## GaAl2PN2 (space group P3m1)
HSE06 hybrid DFT results
density of states within about 0.2 eV of the Fermi level: 0.039 states/eV per atom

## Hf3NbCN3 (space group Pm-3m)
GGA-PBEsol results
density of states within about 0.2 eV of the Fermi level: 0.322 states/eV per atom

## Zr3TiP2Te4 (space group Pm)
vdW-DF2 results
density of states within about 0.2 eV of the Fermi level: 0.455 states/eV per atom

## Ni2As (space group P4/nmm), on the lattice of Cu2As
r2SCAN+rVV10 results
density of states within about 0.2 eV of the Fermi level: 0.951 states/eV per atom

## Zr2GaSb3 (space group P-4m2), +1.2% shear strain between [100] and [001]
rVV10 results
density of states within about 0.2 eV of the Fermi level: 0.377 states/eV per atom

## Ta2B (space group R3m)
MS-B86bl results
density of states within about 0.2 eV of the Fermi level: 0.610 states/eV per atom

## WRu5Al4 (space group P4/mmm)
TPSS results
density of states within about 0.2 eV of the Fermi level: 0.712 states/eV per atom

## Nb4AuGaC2 (space group P-6m2)
vdW-DF3-opt2 results
density of states within about 0.2 eV of the Fermi level: 0.389 states/eV per atom

## MgHfIr2 (space group Fm-3m)
LAK results
density of states within about 0.2 eV of the Fermi level: 0.047 states/eV per atom

## VW3 (space group Fm-3m)
r2SCAN+D3(BJ) results
density of states within about 0.2 eV of the Fermi level: 0.387 states/eV per atom
mean Fermi velocity: 7.329 10⁵ m/s
Drude plasma energy (mean over directions): 6.978 eV
resistivity times mean free path, ρλ (mean over directions): 9.136 10⁻¹⁶ Ω m²

## D022 VPt3, -0.75% uniaxial strain along [110]
WC results
density of states within about 0.2 eV of the Fermi level: 0.927 states/eV per atom
mean Fermi velocity: 3.123 10⁵ m/s
spin polarisation near the Fermi level: 28.41 %
largest spin moment on one atom: 0.575 μB
measured: unstrained VPt3 (phase not stated): ordered moment = 1 μB (for V, 1.7 K, atomically ordered)

## SbGa2B2P5 (space group R3m), at 1.5 GPa
vdW-DF3-opt1 results
density of states within about 0.2 eV of the Fermi level: 0.243 states/eV per atom

## Ta2VCo2Mo (space group C2/m)
optB88-vdW results
density of states within about 0.2 eV of the Fermi level: 1.303 states/eV per atom

## ZrRh2Li (space group P4/mmm)
HSE06 hybrid DFT results
density of states within about 0.2 eV of the Fermi level: 0.354 states/eV per atom
mean Fermi velocity: 6.466 10⁵ m/s

## WMoRu2 (space group Cmmm)
MS2 results
density of states within about 0.2 eV of the Fermi level: 0.979 states/eV per atom
mean Fermi velocity: 5.116 10⁵ m/s

## TaRu2Co (space group P4/mmm)
GGA-PBEsol results
density of states within about 0.2 eV of the Fermi level: 1.091 states/eV per atom
mean Fermi velocity: 3.954 10⁵ m/s
shear modulus (Hill average): 138.8 GPa
Young's modulus (Hill average): 359.6 GPa
elastic constant C11: 408.1 GPa
elastic constant C12: 223.3 GPa

## Mo2GaC (space group P-6m2)
AM05 results
density of states within about 0.2 eV of the Fermi level: 0.572 states/eV per atom
mean Fermi velocity: 3.719 10⁵ m/s

## Zr3O (space group R-3c)
GGA-PBEsol results
density of states within about 0.2 eV of the Fermi level: 0.441 states/eV per atom

## HfTi2C (space group Cmmm)
LAK results
density of states within about 0.2 eV of the Fermi level: 0.665 states/eV per atom
mean Fermi velocity: 3.232 10⁵ m/s

## Ti3Cu4 (space group I4/mmm), +2% biaxial strain in the (001) plane
r2SCAN meta-GGA results
density of states within about 0.2 eV of the Fermi level: 0.400 states/eV per atom
spin polarisation near the Fermi level: -7.14 %
largest spin moment on one atom: 0.367 μB
energy relative to the unstrained cell: 7.264 meV/atom
mean in-plane stress, positive in tension: 4.338 GPa
measured: unstrained Ti3Cu4 (I4/mmm): ordered moment = 0.17 μB (single crystal, for Ti, 5 K, single-crystal neutron diffraction)

## Ti4WC4 (space group I4/m)
optB88-vdW+SOC results
density of states within about 0.2 eV of the Fermi level: 0.432 states/eV per atom

## FeB-type LaSi
r2SCAN meta-GGA results
density of states within about 0.2 eV of the Fermi level: 0.817 states/eV per atom

## NbWS4 (space group Amm2)
vdW-DF-cx results
density of states within about 0.2 eV of the Fermi level: 0.438 states/eV per atom

## Ag2Zn4AlSi (space group P-6m2)
DFT-LDA results
density of states within about 0.2 eV of the Fermi level: 0.293 states/eV per atom

## V2CO (space group R3m)
DFT-LDA results
density of states within about 0.2 eV of the Fermi level: 0.718 states/eV per atom
mean Fermi velocity: 3.075 10⁵ m/s

## Sr2CuS3 (space group Immm)
r2SCAN meta-GGA results
density of states within about 0.2 eV of the Fermi level: 0.112 states/eV per atom

## Ti2Cu3Ga (space group P4/mmm), on the lattice of Ti2Ru3Ga
revTPSS results
remark: doubtful
density of states within about 0.2 eV of the Fermi level: 0.645 states/eV per atom

## Ta2CN (space group P3m1), -2% biaxial strain in the (0001) plane
GGA-PBEsol results
density of states within about 0.2 eV of the Fermi level: 0.565 states/eV per atom
mean Fermi velocity: 3.712 10⁵ m/s
energy relative to the unstrained cell: 8.923 meV/atom
mean in-plane stress, positive in tension: -5.777 GPa

## Au2In (space group I4/mcm)
MS-PBEl results
density of states within about 0.2 eV of the Fermi level: 0.282 states/eV per atom

## MgAgTe2 (space group Amm2)
r2SCAN meta-GGA results
density of states within about 0.2 eV of the Fermi level: 0.406 states/eV per atom
mean Fermi velocity: 5.207 10⁵ m/s
Drude plasma energy (mean over directions): 3.631 eV
resistivity times mean free path, ρλ (mean over directions): 23.97 10⁻¹⁶ Ω m²

## LaAgZn2 (space group F-43m)
GGA-PBEsol results
density of states within about 0.2 eV of the Fermi level: 0.427 states/eV per atom
mean Fermi velocity: 4.918 10⁵ m/s
elastic constant C11: 95.63 GPa
elastic constant C12: 60.70 GPa
elastic constant C44: -0.69 GPa
Drude plasma energy (mean over directions): 3.679 eV

## RhCu2In (space group P4/mmm)
r2SCAN+D3(BJ)-ATM+SOC results
density of states within about 0.2 eV of the Fermi level: 0.234 states/eV per atom
mean Fermi velocity: 6.946 10⁵ m/s